Computed values

Sc5InN6 (space group P4/mmm) was studied in PBE0, where its calculated band gap equals 1.8 eV.
Within GLLB-SC, SnPbGeSi3N8 (space group Pm) (+2% biaxial strain in the (001) plane) is found to have a calculated band gap of 2.3 eV.
Within r2SCAN+D3(BJ), Mo2SSe2Te (space group Pm) is found to have a calculated band gap of 0.7 eV.
ordered GaP0.75As0.25 (space group No. 8) (ε_[010] = +1.5%, uniaxial) was studied in HSE06@PBE, where its calculated band gap equals 1.8 eV. Experiment gives GaP0.75As0.25 (alloy, F-43m) a band gap of 2.12 eV (300 K, indirect, single-crystal epitaxial film, optical measurement).
fluorite-type magnesium fluoride was studied in GW (G₀W₀@PBE), where its calculated band gap equals 10.2 eV. As measured, MgF2 (P42/mnm) has a band gap of 12.4 eV (reflectance).
Si2C3 (space group No. 160) (under 3 GPa pressure) was studied in PBEsol, where its calculated band gap equals 0.0 eV.
beta-germanium nitride (-0.5% (0001) biaxial strain) was studied in HSE06, where its calculated band gap equals 3.3 eV.
MgAl2S4 (space group Pnma) (+1.5% biaxial strain in the (010) plane) was studied in HSE06@PBE, where its calculated band gap equals 3.9 eV. When MgAl2S4 (Pnma) is measured, the optical gap is 4.33 eV (at 13 K, by optical absorption, on a single crystal).